{"compound": "InGa2Al2As5", "space_group": "I-4m2", "system": "+3% biaxial strain in the (001) plane", "method": "SevenNet-l3i5 (machine-learned potential)", "volume per atom [Å³/atom]": 26}
{"compound": "CdSiSeTe2", "space_group": "R3m", "system": "(0001) plane strained biaxially by -3.6%", "method": "LDA", "volume per atom [Å³/atom]": 24}
{"compound": "delta-WN", "space_group": "P-6m2", "system": "+1.2% uniaxial strain along [1-100]", "method": "LDA", "volume per atom [Å³/atom]": 10, "measured": "unstrained WN (P-6m2): volume 10.23 Å³/atom (diffraction)"}
{"compound": "hcp rhodium metal", "space_group": "P6_3/mmc", "system": "-1% uniaxial deformation along [0001]", "method": "GFN1-xTB (tight binding)", "volume per atom [Å³/atom]": 14, "measured": "unstrained Rh (Fm-3m): volume 13.75 Å³/atom (diffraction)"}
{"compound": "AgRu3", "space_group": "Pm-3m", "method": "PBE+D3(BJ)", "volume per atom [Å³/atom]": 14}
{"compound": "low cristobalite (silicon dioxide)", "method": "GGA-PBE", "volume per atom [Å³/atom]": 15, "measured": "volume 14.11 Å³/atom (10 K, diffraction)"}
{"compound": "SnGe", "space_group": "F-43m", "system": "+0.5% uniaxial strain along [111]", "method": "GFN1-xTB (tight binding)", "volume per atom [Å³/atom]": 28}
{"compound": "Sn7Si", "space_group": "Cm", "system": "(001) plane strained biaxially by +0.75%", "method": "PET-MAD-S 1.6 (machine-learned potential)", "volume per atom [Å³/atom]": 34}
{"compound": "LaCu3Pt2", "space_group": "P6/mmm", "method": "r²SCAN", "volume per atom [Å³/atom]": 17}
{"compound": "Ni2InSb3O8", "space_group": "Ama2", "method": "PBE+U", "volume per atom [Å³/atom]": 16}
{"compound": "ScAgZr2O6", "space_group": "I-42m", "method": "GGA-PBEsol", "volume per atom [Å³/atom]": 12}
{"compound": "NiAl2", "space_group": "C2/m", "system": "(001) plane strained biaxially by -2.25%", "method": "PET-OMat-S (machine-learned potential)", "volume per atom [Å³/atom]": 13}
{"compound": "Bi4S3Te3", "space_group": "R3m", "method": "PBE+D3(BJ)", "volume per atom [Å³/atom]": 29}
{"compound": "zinc-blende tantalum mononitride", "method": "PW91", "volume per atom [Å³/atom]": 14, "measured": "TaN (P6/mmm): volume 11.28 Å³/atom (diffraction)"}
{"compound": "Zr3CN2", "space_group": "P-3m1", "system": "(11-20) plane strained biaxially by -1.5%", "method": "GGA-PBEsol", "volume per atom [Å³/atom]": 12}
{"compound": "CdHg4Se5", "space_group": "R3m", "method": "Stillinger-Weber (force field)", "volume per atom [Å³/atom]": 28}
{"compound": "YGa3N4", "space_group": "Pm-3m", "method": "LDA", "volume per atom [Å³/atom]": 11}
{"compound": "TiTa", "space_group": "Pm-3m", "method": "rev-vdW-DF2", "volume per atom [Å³/atom]": 17}
{"compound": "ZnSnSeTe", "space_group": "P-6m2", "method": "r²SCAN+D3(BJ)", "volume per atom [Å³/atom]": 34}
{"compound": "MgSb2O5", "space_group": "Cmcm", "method": "MACE-MPA-0 (machine-learned potential)", "volume per atom [Å³/atom]": 14}
{"compound": "Hg4S3Se", "space_group": "P3m1", "method": "LDA+U", "volume per atom [Å³/atom]": 25}
{"compound": "ZnAl4", "space_group": "Ccce", "method": "vdW-DF", "volume per atom [Å³/atom]": 19}
{"compound": "TiTaNb5N7", "space_group": "I4mm", "system": "under an applied pressure of 8 GPa", "method": "PW91", "volume per atom [Å³/atom]": 10}
{"compound": "Zn2PbAs", "space_group": "Pm", "method": "revPBE", "volume per atom [Å³/atom]": 23}
{"compound": "Rb4HCl3", "space_group": "P4/mmm", "system": "(100) plane strained biaxially by -1.5%", "method": "GGA-PBEsol", "volume per atom [Å³/atom]": 33}
{"compound": "TaMoSe3Te", "space_group": "P3m1", "method": "PBE+D3(BJ)", "volume per atom [Å³/atom]": 22}
{"compound": "cubic BTO", "method": "PET-OMat-S (machine-learned potential)", "volume per atom [Å³/atom]": 13, "measured": "volume 12.86 Å³/atom (diffraction)"}
{"compound": "NaLaZr2O6", "space_group": "P4/mmm", "method": "r²SCAN", "volume per atom [Å³/atom]": 14}
{"compound": "CoNiSi", "space_group": "P3m1", "method": "GGA-PBEsol", "volume per atom [Å³/atom]": 10}
{"compound": "MgZn2O3", "space_group": "P3m1", "system": "P3m1 order with 17% unlike pairs", "method": "rigid-ion Morse (force field)", "volume per atom [Å³/atom]": 12}
{"compound": "LaCu2Ge2", "space_group": "I4/mmm", "method": "LDA", "volume per atom [Å³/atom]": 17}
{"compound": "wurtzite gallium bismuthide", "system": "under an applied pressure of 2 GPa", "method": "PET-MAD-S 1.6 (machine-learned potential)", "volume per atom [Å³/atom]": 31}